hexagonal GaInO3, under 3 GPa pressure; PET-OMAD-S+D3(BJ) (machine-learned potential); frequency of the lowest Γ-point optical mode (negative values denote imaginary frequencies): 84.08 cm-1
tungsten (Im-3m); PBE; mean atomic volume: 16 Å3/atom [lab value: volume = 15.85 Å³/atom (298 K, diffraction)]
thortveitite-type scandium disilicate, +2% isotropic strain within the (001) plane; PET-OMat-S+D3(BJ) (machine-learned potential); energy relative to the unstrained structure: 6.428 meV atom⁻¹; half-trace of the in-plane stress tensor (compression negative): 4.350 GPa
F2NbTe (P4/mmm), +3.6% isotropic strain within the (001) plane; PBEsol; cell parameter a: 4.189 Å; cell parameter along the c axis: 5.348 Å; calculated density: 4.574 g/cc; ⟨dNN⟩: 2.239 Å; smallest first-neighbour distance of niobium: 2.095 Å; d_max from Nb to its first coordination shell: 2.095 Å
Bi2TeSe (P3m1), -4.5% uniaxial strain along [1-100]; r2SCAN+rVV10; theoretical bandgap: 0.0 eV
ordered Mg0.5Zn0.5O (P3m1), +0.5% isotropic strain within the (0001) plane; PBEsol; cell parameter a: 3.284 Å; cell parameter along the c axis: 5.100 Å; calculated density: 4.243 g/cc; ⟨dNN⟩: 1.977 Å; smallest first-neighbour distance of magnesium: 1.969 Å; d_max from Mg to its first coordination shell: 1.992 Å
CSi7Sn2 (P1); SevenNet-l3i5 (machine-learned potential) (remark: doubtful: it relaxed to a cell whose proportions differ from the given one's by over 8%); bulk modulus B0: 72 GPa
BN (P63/mmc), +1% biaxial strain in the (0001) plane; non-SCC DFTB+LJ (tight binding); electron band mass: 0.63 mₑ
NbO5V (Cm), -1.6% isotropic strain within the (001) plane; HSEsol; theoretical bandgap: 3.2 eV
AlB3P2Sb2 (Pmm2); PBE+D3(BJ); formation energy per atom: 0.7 eV per atom
ordered Sn0.25Si0.75 (P-4m2), (001) biaxial strain, ε∥ = +3%, ε⊥ = 0; GFN1-xTB (tight binding); frequency of the lowest Γ-point optical mode (negative values denote imaginary frequencies): 88.93 cm-1
C2Hf5N3 (C2/m), (001) biaxial strain, ε∥ = -4.5%, ε⊥ = 0; MACE-MPA-0 (machine-learned potential); energy relative to the unstrained structure: 122.4 meV atom⁻¹; half-trace of the in-plane stress tensor (compression negative): -41.67 GPa
IrAsI, sheet; PBEsol; theoretical bandgap: 0.0 eV
NbNiO4 (P2/c), lattice fixed to that of FeNbO4; r2SCAN; average DOS within approximately ±0.4 eV of the Fermi level: 0.350 states/eV per atom; spin polarisation in the vicinity of the Fermi level: 68.27 %; maximum local spin moment: 1.030 μ_B
AlB2-type hafnium diboride (P6/mmm); PBE+U; theoretical bandgap: 0.0 eV [lab value: band gap = 0 eV (a metal, no gap)]
EuRh2Sn4 (Cmcm); PBE+U; mean atomic volume: 23 Å3/atom
ordered Sc0.5In0.5N (R-3m), -3% uniaxial deformation along [0001]; HSE03; theoretical bandgap: 3.0 eV
HfZr3O8 (Pmmm); WC; electron band mass: 0.83 mₑ
Ge2Pd2ScTa (R3m), lattice fixed to that of ScTaPd2Sn2; PBE; theoretical Eg (direct): 1.028 eV
C3GeSn4 (R3m), +0.8% isotropic strain within the (0001) plane; LDA; mean atomic volume: 18 Å3/atom
CFe3Ga (Pm-3m), NSP calculation; PBE; mean atomic volume: 10 Å3/atom
Zr4HfO10 (R-3m), at 8 GPa; PBEsol; cell parameter a: 3.543 Å; cell parameter along the c axis: 43.40 Å; calculated density: 7.427 g/cc; ⟨dNN⟩: 2.167 Å; smallest first-neighbour distance of hafnium: 2.157 Å; d_max from Hf to its first coordination shell: 2.166 Å
CHfNNb (P4/mmm), lattice fixed to that of TiNbCN; LDA+SOC; average DOS within approximately ±0.2 eV of the Fermi level: 0.302 states/eV per atom; Fermi-surface average of vF: 8.929 10⁵ m/s
hcp ruthenium (P6_3/mmc), -1.6% isotropic strain within the (10-10) plane; PBE; frequency of the lowest Γ-point optical mode (negative values denote imaginary frequencies): 202.8 cm-1